| Crystal | Space group | System | Theory | Result | measured |
|---|---|---|---|---|---|
| AlB3P4 | Amm2, #38 | - | DFT-r2SCAN | calculated direct band gap 0.881 eV | - |
| ordered Sn0.5Si0.5O2 | Cmmm, #65 | -0.5% biaxial strain parallel to (001) | DFT-PBEsol | lowest ω_opt(Γ) (< 0 if imaginary) 132.1 1/cm; one-third of the trace of the high-frequency dielectric tensor 4.058 | - |
| HgSn4S2Te3 | I4mm | at 1 GPa | DFT (LDA) | mean atomic volume 26.7 Å³ per atom | - |
| GaInO3 | R3c, #161 | -1.5% biaxial strain parallel to (0001) | WC | mean atomic volume 11.0 Å³ per atom | unstrained GaInO3 (P63/mmc): volume 11.42 Å³/atom (diffraction) |
| ordered W0.5Mo0.5O3 | P4cc, #103 | -0.5% biaxial strain parallel to (001) | SevenNet-0 (machine-learned potential) | mean atomic volume 14.2 Å³ per atom | - |
| ordered Hf1.5Zr1.5Al3C5 | P3m1, #156 | pressure: 10 GPa | DFT-r2SCAN | electronic density of states near the Fermi level (within about 0.4 eV) 0.078 states/eV per atom | - |
| cubic CsPbBr3 | Pm-3m | +1.5% biaxial strain in the (001) plane, other dimensions held | LAK | electron effective mass m* 0.26 m₀ | - |
| TiMo7 | P2/m, #10 | - | PET-OMAD-S (machine-learned potential) | lowest ω_opt(Γ) (< 0 if imaginary) 113.2 1/cm | - |